Within DFT-HSE06, Sn substituting for Si (3-fold site) in Yb3Si5 (P31m) (1 in 15) is found to have a density of states within about 0.4 eV of the Fermi level of 0.348 states/eV per atom.

A neutral Ga vacancy defect (VGa) (next to 2 S and 2 Se) in GaSeS (P1) (36 atoms per supercell) was studied in DFT-r2SCAN, where its mean outward shift of the defect site's first shell of neighbours equals -0.195 Å and its largest shift of a host atom equals 1.286 Å.

Within DFT-HSE06, InSnBr3 (0001) (R-3) (14.2 Å thick layer) is found to have an ionization potential of 5.44 eV.

Mo substituting for Ag (5-fold site) in Ag6GeSO8 (I41/amd) (1 in 12) was studied in DFT-r2SCAN, where its lattice constant a equals 6.910 Å, its lattice constant c equals 18.67 Å, its mean distance from the doped site to its 2 nearest neighbours equals 1.951 Å and its change in volume per atom equals -0.067 %.

Within DFT-r2SCAN, Cd replacing Cu (CdCu) in LaCuO3 (R-3c) (Cd doping level: 12.5%) is found to have a lattice constant a of 5.550 Å, a lattice constant c of 13.28 Å, a mean distance from the doped site to its 6 nearest neighbours of 2.151 Å and a change in volume per atom of 3.077 %.

Within DFT-HSE06, stannite Cu2CdSnS4 is found to have a calculated gap between filled and empty levels of 1.106 eV.

Pd2PtGe2 (Cmc21) was studied in PET-MAD-S 1.6 (machine-learned potential), where its shear modulus (Hill average) equals 33.26 GPa, its Young's modulus (Hill average) equals 92.44 GPa, its Poisson's ratio (Hill average) equals 0.390, its longitudinal speed of sound in a polycrystal equals 3.990 km/s, its transverse speed of sound in a polycrystal equals 1.697 km/s and its elastic Debye temperature equals 227.1 K.

Within DFT (LDA), CsLiCdTe2 (I-4m2) is found to have a hole mass (harmonic mean over directions) of 0.360 m_e.

Within DFT-HSE06, a neutral Au-on-K antisite in RbKAuP (Ama2) (32-atom cell, from the pure elements) (remark: doubtful: it includes the strain energy of another functional's geometry) is found to have a formation energy of 0.59 eV.

Al replacing In (AlIn) in Ti8In2C3N3 (P-3m1) (Al doping level: 12.5%) was studied in v2-sregTM, where its density of states within about 0.4 eV of the Fermi level equals 0.339 states/eV per atom.

A neutral Ca vacancy defect (VCa) in CaGeO3 (R-3) (40 atoms per supercell) was studied in DFT (LDA), where its net spin moment of the cell equals 2 μB and its largest spin moment on one atom equals 0.259 μB.

Within DFT (LDA), Ge substituting for As (8-fold site) in Zr3Ti4As4 (Immm) (25% Ge) is found to have a density of states within about 0.4 eV of the Fermi level of 0.782 states/eV per atom.

Mn substituting for Co in TlCoB2O6 (R-3) (1 in 4) was studied in MVS (remark: doubtful: the cells may be in different spin or electronic states, so their differences needn't come from the stated change), where its net spin moment of the cell equals 14 μB and its largest spin moment on one atom equals 3.093 μB.

Within DFT-r2SCAN, CaMgS2 (001) (Cmcm) (10.9 Å thick layer) is found to have a calculated smallest direct gap of 3.737 eV.

In experiments on NbSe2 (P-6m2), the volume is 22.24 Å³/atom (diffraction). Within r2SCAN+D3(BJ), 1T-NbSe2 is found to have a volume of 21.9 Å³/atom.

Within DFT-HSE06, Fe3AlGe (R-3m) is found to have a density of states within about 0.2 eV of the Fermi level of 0.274 states/eV per atom, a spin polarisation near the Fermi level of 1.96 % and a largest spin moment on one atom of 2.675 μB.

A neutral Nb antisite on the Zr site (NbZr) in Hf2ZrNbN4 (Pmm2) (32-atom cell, chemical potentials of the pure elements) was studied in DFT-HSE06 (remark: doubtful: it includes the strain energy of another functional's geometry), where its formation energy equals 1.46 eV.

S substituting for O (next to 1 Co) in Sr4TiCoO8 (Cmmm) (1 in 16) was studied in DFT-r2SCAN, where its net spin moment of the cell equals 2 μB and its largest spin moment on one atom equals 0.824 μB.

NbVO5 (P21/m) was studied in HISS, where its calculated smallest direct gap equals 4.550 eV.

Within DFT-PBEsol, Si replacing B (SiB) in Tl3BO3 (P63/m) (site fraction 1/4) is found to have a substitution energy of 1.17 eV.

Sc replacing Zr (ScZr) (site 1 of 2) in ordered Hf0.5Zr0.375Ti0.125 (Pmn21) (site fraction 1/12) was studied in r2SCAN-L, where its density of states within about 0.4 eV of the Fermi level equals 1.019 states/eV per atom.

Within SG4, CaNiGa2 (110) (Cmcm) (3.7 Å thick layer) (remark: doubtful) is found to have a density of states within about 0.2 eV of the Fermi level of 0.586 states/eV per atom.

The (110) surface of TiRuFeAl (F-43m) (6.3 Å film) was studied in BEEF-vdW, where its density of states within about 0.2 eV of the Fermi level equals 0.903 states/eV per atom, its spin polarisation near the Fermi level equals -34.91 % and its largest spin moment on one atom equals 1.868 μB.

Zn replacing In (ZnIn) in ordered In0.25Ga0.75P (Amm2) (site fraction 1/4) was studied in DFT-HSE06, where its calculated widest gap near the Fermi level equals 1.853 eV and its calculated gap between filled and empty levels equals 0.000 eV.

Within DFT-r2SCAN, a neutral O interstitial in BaCuGa3 (I4mm) (25-atom cell, from the pure elements) is found to have a formation energy of -2.62 eV.

Within DFT-PBEsol, Sb replacing Te (SbTe) (next to 1 Ag and 2 In) in AgIn4AlTe8 (P-42m) (site fraction 1/16) is found to have a substitution energy of 0.94 eV.

The (10-11) surface of CaIr2O6 (P-31m) (9.9 Å film) was studied in DFT-PBEsol, where its work function equals 5.24 eV.

Within SevenNet-l3i5 (machine-learned potential), V2MnPd8 (C2/m) is found to have a bulk modulus of 139 GPa.

PdZn8 (110) (I4/mmm) (11.5 Å thick layer) was studied in DFT-r2SCAN, where its mean distance to the nearest neighbour equals 2.643 Å, its distance between the film's outermost nuclei equals 9.659 Å and its shortest distance between two atoms equals 2.603 Å.

A neutral Mg antisite on the Y site (MgY) in MgY2Cu2 (P4/mbm) (30-atom cell, chemical potentials of the pure elements) was studied in DFT-HSE06 (remark: doubtful: it includes the strain energy of another functional's geometry), where its formation energy equals 0.46 eV.

MgTeMoO6 (P21212) was studied in r2SCAN+rVV10, where its onset of strong absorption (10 per μm) equals 3.433 eV, its reflectance at 589 nm equals 15.85 %, its refractive index at 589 nm equals 2.323, its extinction coefficient at 589 nm equals 0.000, its refractive index at 193 nm equals 2.340 and its extinction coefficient at 193 nm equals 0.950.

Within GAM, Ni3ZnO7 (R-3) is found to have a calculated band gap of 0.59 eV.